Computed values

At the HSE06 level, TlSe-type TlInS2 [I4/mcm] shows a calculated minimum direct energy gap of 1.40 eV. In experiments on TlInS2 (monoclinic layered, C2/c), the smallest direct gap is 2.28 eV (300 K, optical measurements).
At the HSE06 level, Li5AlO4 [Pmmn] shows a calculated minimum direct energy gap of 6.78 eV.
According to HSE06, RbLaSe₂ [R-3m] has a calculated minimum direct energy gap of 3.38 eV.
At the HSE06 level, InAsO₄ (indium arsenate) [P2/c] shows a calculated minimum direct energy gap of 3.30 eV.
According to HSE06, LaOBr (lanthanum oxybromide) [P4/nmm] has a calculated minimum direct energy gap of 5.18 eV. When it is measured, the band gap is 5.35 eV (powder, diffuse reflectance).
According to HSE06, Li₂RaBaH₆ [Fm-3m] has a calculated minimum direct energy gap of 3.33 eV.